Simulation summary

Task: estimate the r2SCAN result for Na6ZrO5 [I4mm, no. 107].
Answer: cell volume per atom 13.2 Å^3/atom

Task: estimate the HSE06 result for Na4Ag2Se3 [Imm2, no. 44].
Answer: cell volume per atom 26.8 Å^3/atom

Q: What does r²SCAN+rVV10 give for rhombohedral rubidium germanium iodide [R3m, no. 160]?
A: The cell volume per atom is 41.2 Å^3/atom.
When RbGeI3 (Pm-3m) is measured, the volume is 43.07 Å³/atom (diffraction).

Q: What does r2SCAN give for BaUO2F4 [C2/m, no. 12]?
A: The cell volume per atom is 16.3 Å^3/atom.